Simulation summary

Calculations on NbWC2 (space group P4/mmm) with GGA-PBEsol yield an average volume per atom of 11 Å³ per atom.
With GGA-PBEsol, we obtain for ditantalum boride (space group I4/mcm) an average volume per atom of 13 Å³ per atom. As measured, it has a volume of 13.56 Å³/atom (diffraction).
With PW91, we obtain for C3 Ge5 (space group P-43m) an average volume per atom of 15 Å³ per atom.
Calculations on MgSiN2 (space group P3m1) with PET-OMAD-S+D3(BJ) (machine-learned potential) yield an average volume per atom of 11 Å³ per atom.